Calculated properties

DFT (PBEsol) run on Sr3Ag2Cd2P4 in P-3m1, trigonal finished: elastic constant C44 = 34.02 GPa, Hill-averaged Poisson ratio = 0.245, polycrystalline longitudinal sound velocity = 4.554 km/s, polycrystalline shear wave velocity = 2.647 km/s, elastic-constant Debye temperature TD = 308.5 K
TASK run on SrO4Br2 in Ccce, orthorhombic, lattice fixed to that of SrO4Cl2 finished: calculated energy gap = 2.75 eV
DFT (PBEsol) run on AlCoMoNi in Pmmm, orthorhombic finished: near-Fermi-level density of states (DOS, window half-width ≈ 0.2 eV) = 1.196 states/eV per atom, average Fermi velocity = 2.399 10⁵ m/s, spin polarisation near the Fermi level = 16.61 %, Voigt–Reuss–Hill shear modulus = 59.23 GPa, E_VRH = 161.9 GPa, highest spin moment of any atom = 0.752 μ_B
HSE06+BSE run on molybdic oxide-II, ε_biax = +1.5% in the (001) plane finished: binding energy of the first direct exciton = 1.396 eV, lowest optically allowed excitonic transition energy = 3.676 eV, n(589 nm) with excitonic effects = 2.422 [expt.: unstrained MoO3 (Pnma): refractive index = 2.3]
DFT (PBEsol) run on zinc(II) selenide in P3m1, trigonal (remark: doubtful) finished: mean high-frequency relative permittivity = 7.344, isotropically averaged refractive index n(λ → ∞) = 2.710 [expt.: ZnSe (F-43m): refractive index = 2.4 (mean value); ZnSe (zincblende, F-43m): electronic permittivity = 6.2 (300 K)]
DFT (PBEsol) run on AlB6N4P3 in R3m, rhombohedral finished: near-Fermi-level density of states (DOS, window half-width ≈ 0.4 eV) = 0.051 states/eV per atom, Voigt–Reuss–Hill shear modulus = 121.1 GPa, E_VRH = 304.3 GPa, elastic constant C11 = 350.2 GPa, elastic constant C12 = 117.5 GPa, elastic constant C13 = 104.7 GPa
DFT (PBEsol) run on c-boron nitride, shear strain of +1.5% between the [110] and [001] directions (remark: without LO-TO splitting) finished: highest-frequency Γ mode without LO–TO splitting = 1067 cm⁻¹ [expt.: unstrained BN (zinc blende (cubic), F-43m): highest zone-centre phonon = 1056 cm⁻¹ (Raman scattering)]
r2SCAN+D3(BJ) run on CsRbHgGeSe4 in I-4, tetragonal finished: conduction-band effective mass = 0.36 m_0
DFT (LDA) run on AgPd2Sn in P4/mmm, tetragonal (remark: doubtful: the cell and its end members may not have kept one structure) finished: excess enthalpy over a mechanical mixture of Pm-3m Pd3Sn and Pm-3m Ag3Sn = -6.180 meV per atom
hybrid DFT (HSE06) run on ordered Sc0.75In0.25N in I4/mmm, tetragonal, +1% axial strain in the [001] direction finished: calculated energy gap = 1.60 eV
DFT (PBEsol) run on Al7P6As in R3m, rhombohedral finished: hole effective mass mh* harmonically averaged over directions = 0.398 m_0, Voigt–Reuss–Hill shear modulus = 44.76 GPa, E_VRH = 114.2 GPa, elastic constant C11 = 153.1 GPa, elastic constant C12 = 55.17 GPa
PET-OMat-S (machine-learned potential) run on AlMo5 in Cmmm finished: V/N = 15.6 Å3/atom
DFT (r2SCAN) run on B5N4Sb in I-4, tetragonal finished: conduction-band effective mass = 0.36 m_0
WC run on Cr3Pd2 in Fmmm finished: near-Fermi-level density of states (DOS, window half-width ≈ 0.4 eV) = 1.050 states/eV per atom
DFT (PBEsol) run on In3Al2PAs4 in R3m, rhombohedral finished: lowest zone-center optical phonon frequency (negative if imaginary) = 33.18 cm⁻¹, directionally averaged lattice thermal conductivity κL at 300 K = 16.99 W/mK, κL (⊥ c, 300 K) = 19.88 W/mK, lattice thermal conductivity (κxx + κyy + κzz)/3 at 300 K with one isotope per element = 17.01 W/mK
DFT (r2SCAN) run on Ga3B2P5 in R3m, rhombohedral finished: V/N = 16.7 Å3/atom
HSE06+D3 run on IBr in Cmcm, on the lattice of ICl finished: lowest zone-center optical phonon frequency (negative if imaginary) = 31.39 cm⁻¹
hybrid DFT (HSE06) run on germanium monosulfide in R-3m, rhombohedral finished: calculated energy gap = 0.45 eV [expt.: GeS (orthorhombic): band gap = 1.6 eV (indirect)]
DFT (r2SCAN) run on Sr2AsI in R-3m, rhombohedral finished: lowest zone-center optical phonon frequency (negative if imaginary) = 57.09 cm⁻¹
MACE-MPA-0+D3(BJ) (machine-learned potential) run on CsLaTe2 in R3m, rhombohedral finished: ΔEf = -1.46 eV atom⁻¹
DFT (LDA) run on CdSnSe2 in P4/mmm, tetragonal finished: near-Fermi-level density of states (DOS, window half-width ≈ 0.2 eV) = 0.199 states/eV per atom, average Fermi velocity = 7.317 10⁵ m/s
DFT (PBEsol) run on GaAlS3 in R3c, rhombohedral finished: B0 = 99 GPa
DFT (PBEsol) run on SbRh3 in Pm-3m, cubic, ε_biax = +1.2% in the (001) plane finished: near-Fermi-level density of states (DOS, window half-width ≈ 0.2 eV) = 0.617 states/eV per atom, average Fermi velocity = 3.150 10⁵ m/s, energy difference ΔE with respect to the unstrained lattice = 4.323 meV per atom, mean biaxial stress (tension positive) = 3.937 GPa
hybrid DFT (HSE06) run on half-Heusler LiCdSb finished: calculated energy gap = 1.03 eV
DFT (PBEsol) run on Rb2TlKH4 in Cmmm, orthorhombic, lattice fixed to that of CsRb2KH4 (remark: without LO-TO splitting) finished: highest-frequency Γ mode without LO–TO splitting = 708 cm⁻¹
DFT (LDA) run on Mg3NbIr4 in P4/mmm, tetragonal finished: near-Fermi-level density of states (DOS, window half-width ≈ 0.2 eV) = 0.226 states/eV per atom
hybrid DFT (HSE06) run on Rb2KTcO4 in I-4, tetragonal finished: ΔEf = -1.59 eV atom⁻¹
SOGGA run on Nb2CN in Amm2, orthorhombic finished: near-Fermi-level density of states (DOS, window half-width ≈ 0.4 eV) = 0.382 states/eV per atom
DFT (r2SCAN) run on CsZnTlF4 in I4mm, tetragonal finished: calculated energy gap = 4.64 eV
DFT (PBEsol) run on Cd2OSe in Fdd2, orthorhombic (remark: doubtful: it relaxed to a cell whose proportions differ from the given one's by over 8%) finished: V/N = 21.2 Å3/atom
DFT (r2SCAN) run on Hf2NbZn in P4/mmm, tetragonal (remark: doubtful: two programs disagree under PBEsol) finished: ρλ along the c-axis = 17.61 10⁻¹⁶ Ω m²
DFT (r2SCAN) run on Mg2LaAs2 in P-3m1, trigonal finished: e-ph resistivity at 300 K (I ∥ ab) = 45.13 μΩ·cm, ρph(300 K) along c = 795.0 μΩ·cm, λe-ph = 0.509, electron mean free path (EMFP) at 300 K = 3.800 nm